DFT results

cubic Mn (No. 229) by MACE-MPA-0 (machine-learned potential) (remark: not the ground state) -> volume 11 Å³ per atom; vs expt.: Mn (I-43m): volume = 12.21 Å³/atom (298 K, diffraction)
Ge2SbGaTe5 (P3m1), +1.6% biaxial strain in the (0001) plane by rev-vdW-DF2 -> energy relative to the unstrained cell 2.737 meV/atom, mean in-plane stress, positive in tension 0.987 GPa
TaW2MoSe8 (Pmm2), +2% biaxial strain in the (010) plane, other dimensions held by PBE+D3(BJ) -> energy relative to the unstrained cell 10.68 meV/atom, mean in-plane stress, positive in tension 4.180 GPa
rhombohedral Hf3Ge3N8 (No. 146) by PET-OMat-S (machine-learned potential) (remark: without LO-TO splitting) -> highest zone-center phonon 810 cm⁻¹
orthorhombic PdZnAl6 (No. 47) by LDA -> calculated band gap 0.0 eV
CoZnOS (P3m1), -2.4% biaxial strain in the (0001) plane by PBE -> density of states within about 0.2 eV of the Fermi level 0.378 states/eV per atom, mean Fermi velocity 2.004 10⁵ m/s, spin polarisation near the Fermi level -67.36 %, largest spin moment on one atom 2.505 μB
trigonal TaSiC2 (No. 156), +1.5% biaxial strain in the (0001) plane by PET-OMAD-S (machine-learned potential) -> volume 12 Å³ per atom
MgSnCSe (R3m), -2.4% uniaxial strain along [11-20], other dimensions held by HSE06 -> calculated band gap 0.2 eV
hexagonal Mg2Cu (No. 180), +1% uniaxial strain along [1-100] by r2SCAN -> mean transverse strain -0.275 %
orthorhombic Ti4SiC (No. 74) by PET-OMAD-S (machine-learned potential) -> formation energy -0.3 eV per atom
Ni2AgCuAl2 (Amm2), +2.4% biaxial strain in the (001) plane by PBE -> density of states within about 0.2 eV of the Fermi level 0.398 states/eV per atom
hexagonal Mg3Nd3Y7Cr (No. 194) by PBE -> formation energy 0.0 eV per atom